beta-LiAsSe2 by HSE06 → theoretical band gap 1.3 eV [observed: band gap 1.11 eV (powder)]
Zn2FeTaO6 (space group R3) by r²SCAN+U → calculated density 7.21 g/cm³, ΔE vs. competing phases 36 meV/atom
Ti3MoC4 (space group I4/mmm) by PBE → calculated density 5.88 g/cm³, ΔE vs. competing phases -5 meV/atom, E_coh per atom 7.36 eV/atom, Fermi-level density of states 0.30 per eV per atom
CaCN2 (space group P6_3/mmc) by r2SCAN → optical dielectric constant 3.19, lowest zone-centre optical mode frequency 34 1/cm, maximum zone-center phonon frequency with LO-TO splitting 2222 1/cm
KAuS (space group Cmcm) by r²SCAN+rVV10 → lowest zone-centre optical mode frequency 52 1/cm, maximum zone-center phonon frequency with LO-TO splitting 348 1/cm
Cd3I4Br2 (space group Pmmn) by r²SCAN+rVV10 → V/N 34 Å³ per atom
Ca2NBr (space group R-3m) by r²SCAN with independent particles and HSE06's gap, at 589 nm → double refraction at 589 nm (if that is longer than the direct-gap wavelength) 0.030, refractive index at 589 nm (for photon energies below the direct gap) 2.18
Hg3(SCN)Cl2 (space group I4/mmm) by r2SCAN → ΔEf -0.2 eV/atom
Ti4Ru5Sb2 (space group P-3m1) by r2SCAN → total magnetic moment per atom 0.0 μ_B/atom
Os2Be (space group I4/mcm) by PBEsol → V/N 12 Å³ per atom
HfN (space group P6_3/mmc) by r2SCAN → V/N 12 Å³ per atom [observed: HfN (Fm-3m): volume 11.53 Å³/atom (diffraction)]
Hg2AsCl (space group Pmma) by r²SCAN+D4 → V/N 28 Å³ per atom
InTaS2 (space group P-6m2) by r²SCAN, from the Fermi surface → mean intraband plasma frequency 3.69 eV
NaPd2Si2 (space group I4/mmm) by PBEsol, quasi-harmonic to first order → αL (directional mean, 300 K, PBEsol) 14.0 ppm/K, DFT-PBEsol average linear TEC in the range 300–1000 K 14.9 ppm/K, PBEsol Grüneisen parameter γ at 300 K 1.75
SnAs2S (space group P2_1/m) by r²SCAN+rVV10 → electron effective mass 0.17 m0
AgPb4Te4I (space group I4/m) by r²SCAN+rVV10 → V/N 33 Å³ per atom
LiAu2Zn (space group Fm-3m) by r2SCAN → total magnetic moment per atom 0.0 μ_B/atom
Li7Rh (space group Fm-3m) by linear response in PBEsol → λep 0.38
CdSnSBr2 (space group Cmcm) by r²SCAN+rVV10 with independent particles and HSE06's gap, at long wavelengths → IPA birefringence Δn(0) in the static limit 0.077, zero-frequency IPA refractive index n(0) 2.39
CdSnO3 (space group Pnma) by r2SCAN → shear modulus G 83 GPa, elastic modulus (E) 216 GPa
Pb2PdMo2Se4 (space group P-3m1) by r²SCAN+rVV10 → total magnetic moment per atom 0.0 μ_B/atom
Ta2VB4C (space group R-3m) by the learned potential PET-OMATPES, at its own relaxed structure and not DFT's → mean atomic volume of the MLFF-optimized structure 9.12 Å³ per atom, MLIP formation energy (MLIP-relaxed structures) -0.725 eV/atom, ML-potential decomposition energy (negative if stable, all structures relaxed with the same potential) 6 meV/atom
LuYRh2 (space group P4/mmm) by anisotropic Eliashberg theory in r²SCAN → anisotropic Eliashberg Tc (r2SCAN) 0.0 K
RbH (space group Pm-3m) by r²SCAN+rVV10 → calculated density 3.26 g/cm³, ΔE vs. competing phases 20 meV/atom, E_coh per atom 1.84 eV/atom [observed: RbH (Fm-3m): cohesive energy 1.82 eV per atom; RbH (rock salt, Fm-3m): density 2.59 g/cm³ (X-ray density)]